Simulation summary

compound & symmetry & case & lab value & method & remark & result \\
\hline
ScGe$_2$SbTe$_5$ & P3m1 & Br$_\text{Te}$ defect (next to 3 Sc), substituted fraction x = 1/20 & - & rVV10 & - & cell length a 4.276 Å; unit cell dimension c 17.39 Å; average of the 3 shortest interatomic distances from the doping site 2.877 Å; ΔV$_{atom}$/V$_{atom}$ 0.255 % \\
cubic CuSe$_2$ & - & Fe$_\text{Cu}$ defect, substituted fraction x = 1/8 & - & GGA-PBEsol & doubtful & cell length a 6.005 Å; average of the 6 shortest interatomic distances from the doping site 2.370 Å; ΔV$_{atom}$/V$_{atom}$ -2.115 % \\
Te-I & - & - & a = 4.457, c = 5.927 Å (hexagonal) & PBE+D3(BJ) & - & cell length a 4.302 Å; unit cell dimension c 5.951 Å \\
Zr3Ta2C5 & R-3m & N substituting for C (site 3 of 3), 5% N & - & r²SCAN & - & cell length a 3.247 Å; unit cell dimension c 39.90 Å; average of the 6 shortest interatomic distances from the doping site 2.323 Å; ΔV$_{atom}$/V$_{atom}$ -0.390 % \\
In$_3$Al$_3$P$_5$As & P3m1 & Sn$_\text{In}$ defect (site 3 of 3), substituted fraction x = 1/12 & - & GGA-PBEsol & - & cell length a 4.020 Å; unit cell dimension c 19.97 Å; average of the 4 shortest interatomic distances from the doping site 2.581 Å; ΔV$_{atom}$/V$_{atom}$ 0.253 % \\
MnPS$_3$ & C2/m & - & a = 6.08 Å (on the paper's own axes) & rev-vdW-DF2 & - & cell length a 5.994 Å; lattice constant b 10.40 Å; unit cell dimension c 6.698 Å \\
Ruddlesden-Popper Ba2PbO4 & I4/mmm & - & a = 4.296, c = 13.3 Å (K2NiF4 type), density 7.34 g/cm³ (tetragonal) & r²SCAN & - & cell length a 4.333 Å; unit cell dimension c 13.27 Å; crystallographic density D$_x$ 7.277 g cm⁻³; mean NN distance 2.276 Å; Pb–neighbour distance averaged over the 6 closest atoms 2.165 Å \\
TaW$_3$S$_8$ & P$\bar{6}$m2 & Sb$_\text{S}$ defect (site 1 of 4), with 12.5% antimony & - & PBE+D3(BJ) & - & cell length a 3.185 Å; unit cell dimension c 24.82 Å; average of the 3 shortest interatomic distances from the doping site 2.904 Å; ΔV$_{atom}$/V$_{atom}$ 2.491 % \\